First-principles data

DFT-HSE06 gives In4Te2SeS in P3m1 (-1% uniaxial strain along [11-20]) (remark: doubtful: the step to a band edge, which was taken from another method's bands, may not hold here) a theoretical direct gap E_g,dir of 0.670 eV.
PET-MAD-S 1.6 (machine-learned potential) predicts that cubic Ti4C3N in Pm-3m (remark: without LO-TO splitting) has a highest Γ-point phonon frequency of 593 cm-1.
DFT-PBE predicts that A-type scandium oxide (remark: doubtful: it includes the strain energy of another functional's geometry) has a formation enthalpy of -3.4 eV/atom. When Sc2O3 (Ia-3) is measured, the formation enthalpy is -1908.7 kJ/mol (298 K).
MACE-MPA-0 (machine-learned potential) predicts that Li4Mg2PbSn in R-3m (+1.5% uniaxial strain along [0001]) has an energy relative to the unstrained structure of 0.928 meV per atom and a longitudinal stress in uniaxial tension (+) or compression (−) of 1.001 GPa.
DFT-PBE predicts that trigonal BAl2N3 in P3m1 has a static dielectric constant of 11.
SevenNet-l3i5 (machine-learned potential) predicts that Hf5CN4 in R-3m has a modulus of rigidity (Hill average) of 126.5 GPa, a Young's modulus (Voigt–Reuss–Hill average) of 325.8 GPa, an elastic stiffness c11 of 421.0 GPa, an elastic stiffness c12 of 173.8 GPa, an elastic stiffness c13 of 180.5 GPa and an elastic stiffness c33 of 394.7 GPa.
PBE+D3(BJ) predicts that monoclinic WMo2S6 in Cm has a theoretical bandgap energy of 0.8 eV.
GW (G₀W₀@PBE) predicts that hexagonal MoSSe in P-6m2 ((0001)-plane biaxial strain: -0.75%) has a theoretical bandgap energy of 1.2 eV. Measurements on MoSSe (P3m1) find an optical gap of 1.78 eV (film, 1 layer, 0 K, photoluminescence of the neutral exciton).
DFT-r2SCAN gives monoclinic FeGa2P3O12 in C2 a largest single-site spin moment (m_max) of 4.120 Bohr magnetons.
HSE06@PBE predicts that orthorhombic Ga2AlP3 in Imm2 has a theoretical bandgap energy of 2.4 eV.
PET-OMAD-S (machine-learned potential) predicts that In2GaP2As in Imm2 has a formation enthalpy of -0.2 eV/atom.
PET-MAD-S 1.6 (machine-learned potential) predicts that tetragonal Ba2CaWSe6 in I4/m (remark: without LO-TO splitting) has a highest Γ-point phonon frequency of 256 cm-1.
GLLB-SC predicts that α-cristobalite germanium dioxide has a theoretical direct gap E_g,dir of 6.327 eV. Experiment gives GeO2 (rutile, P42/mnm) a band gap of 4.68 eV.
DFT-PBE predicts that cubic antiperovskite Ca3SbN (uniaxial [110] strain of -1%) has a V/N of 23 Å3/atom. In experiments on unstrained Ca3SbN (Pm-3m), the volume is 22.87 Å³/atom (diffraction).
DFT-PBEsol gives tetragonal KFe2P2 in I4/mmm a formation enthalpy of -0.6 eV/atom.
HSE06@PBE gives rock-salt lead selenide (uniaxial [111] strain of -3%) a theoretical bandgap energy of 0.5 eV. Experiment gives unstrained PbSe (NaCl type, Fm-3m) a band gap of 0.26 eV (at L).